Computed values

Calculations on Al2SiO5 (Cmcm, no. 63) (using the Al2TiO5 cell parameters) with DSH yield a calculated smallest direct gap of 8.294 eV. Experiment gives unstrained Al2SiO5 (Pnma) a band gap of 9.1 eV (single crystal, XPS valence edge plus core-level electron energy loss onset). With DFT-r2SCAN, we obtain for GdCuMnGe2 (I-4m2, no. 119) a bulk modulus of 97 GPa. With DFT-HSE06, we obtain for RhCu2In (P4/mmm, no. 123) (-1.2% strain applied along the [001] axis) a calculated band gap of 0.00 eV. Calculations on BaMnWO6 (P312) (-2% uniaxial strain along [11-20]) with CHGNet 0.3.0 (machine-learned potential) yield a lowest optical phonon at the zone centre (negative if imaginary) of 69.04 cm⁻¹. Calculations on Al5PAs3Sb (Imm2, no. 44) with SCAN+rVV10 yield a calculated band gap of 1.29 eV. With DFT-PBEsol, we obtain for Lu4CS3 (I4/mmm) an elastic constant C33 of 252.5 GPa, an elastic constant C44 of 54.97 GPa, a Poisson's ratio (Hill average) of 0.217, a longitudinal speed of sound in a polycrystal of 4.796 km/s, a transverse speed of sound in a polycrystal of 2.883 km/s and an elastic Debye temperature of 363.3 K. With RS-DDH, we obtain for Cu2SnCl6 (R3, no. 146) ((0001) biaxial strain, ε = -1.5%) a calculated smallest direct gap of 2.650 eV. Calculations on CaMg2N2 (P-3m1) (-1.5% uniaxial strain along [0001]) with DFT-PBEsol yield a calculated smallest direct gap of 2.189 eV. When unstrained CaMg2N2 (trigonal P-3m1) is measured, the band gap is 3.2 eV (powder, 300 K, diffuse reflectance). With optPBE-vdW, we obtain for ScAgSSe (Cm, no. 8) ((010) biaxial strain, ε = -1%) an energy relative to the unstrained cell of 1.540 meV/atom and a mean in-plane stress, positive in tension of -1.087 GPa. With rMS-RPBEl, we obtain for CoNiW2As4 (P-3m1, no. 164) a volume of 14.9 Å³ per atom. With DFT-HSE06, we obtain for TiTaSb (I4/mmm, no. 139) ([001]–[110] shear strain: +1.8%) a calculated band gap of 0.00 eV. Calculations on InAt3 (C2/m, no. 12) with rVV10 yield a volume of 43.1 Å³ per atom.